Calculated properties

[vdW-DF3-opt2] marcasite-type RuSb2 [Pnnm]: cell volume per atom = 21.5 A^3/atom [experiment: volume 21.05 Å³/atom (diffraction)]
[BEEF-vdW] CdI2-type hafnium(IV) telluride: a = 3.996 angstrom, lattice constant c = 7.027 angstrom [experiment: a = 3.949, c = 6.651 Å (octahedral, metal-rich sample)]
[RPBE] Ba2SmInTe5 [Cmc21]: a = 4.658 angstrom, b-axis lattice constant = 21.165 angstrom, lattice constant c = 14.553 angstrom [experiment: a = 4.535, b = 20.151, c = 14.086 Å (153 K, diffraction, on the paper's own axes)]
[HSE06+D3] erbium bismuth tungsten oxide (ErBiW2O9) [No. 62]: heat of formation = -2.31 eV per atom
[vdW-DF3-opt2] Rb2CO3 (dirubidium carbonate) [No. 14]: heat of formation = -1.89 eV per atom [experiment: formation enthalpy -1136 kJ/mol (298 K)]
[HSEsol] BaMgF4 (barium magnesium tetrafluoride) [No. 36]: calculated bandgap = 9.26 eV [experiment: optical gap 9.5 eV (absorption onset from transmission and excitation spectra)]
[HSEsol] rock-salt MgS [Fm-3m]: heat of formation = -1.63 eV per atom [experiment: formation enthalpy -347 kJ/mol (298 K)]
[PBE0] LiN3 (lithium azide) [No. 12]: cell volume per atom = 11.0 A^3/atom
[MS2] tetragonal sodium tetrahydridoborate [No. 137]: a = 4.293 angstrom, lattice constant c = 5.762 angstrom [experiment: a = 4.354, c = 5.907 Å (tetragonal, 78 K, body-centred cell, X-ray diffraction)]
[optB88-vdW] C15 TaV2 [No. 227]: stiffness matrix element C33 = 253 GPa, stiffness matrix element C44 = 28.0 GPa, stiffness matrix element C66 = 28.0 GPa
[HSE06+D3] NaI [Fm-3m]: heat of formation = -1.46 eV per atom [experiment: formation enthalpy -287.7 kJ/mol, or -1.491 eV/atom (compiled standard enthalpy)]
[BEEF-vdW] Li2O [Fm-3m]: stiffness matrix element C33 = 204 GPa, stiffness matrix element C44 = 59.0 GPa, stiffness matrix element C66 = 59.0 GPa [experiment: C44 59 GPa (300 K, inelastic neutron scattering)]
[r²SCANh] B2 TiNi [Pm-3m]: a = 3.014 angstrom [experiment: a = 3.015 Å]
[PBE0] zabuyelite (dilithium carbonate): cell volume per atom = 9.8 A^3/atom [experiment: volume 9.74 Å³/atom (diffraction)]
[SCAN] YbAgGe [P-62m]: modulus of elasticity in shear (isotropic) = 37.8 GPa, isotropic Young's modulus = 98.2 GPa, isotropic Poisson's ratio = 0.297, stiffness matrix element C11 = 120 GPa, stiffness matrix element C12 = 51.3 GPa, stiffness matrix element C13 = 67.6 GPa [experiment: C11 61.8 GPa (ZrNiAl type, single crystal, 4.2 K, ultrasonic phase comparison)]
[r²SCAN+D3] α-nickel sulphide [No. 194] (remark: D3 may have made this false): spin contribution to the Ni magnetic moment = 1.19 μB [experiment: ordered moment 1.7 μB (NiAs type, for Ni, low-temperature phase, approximate)]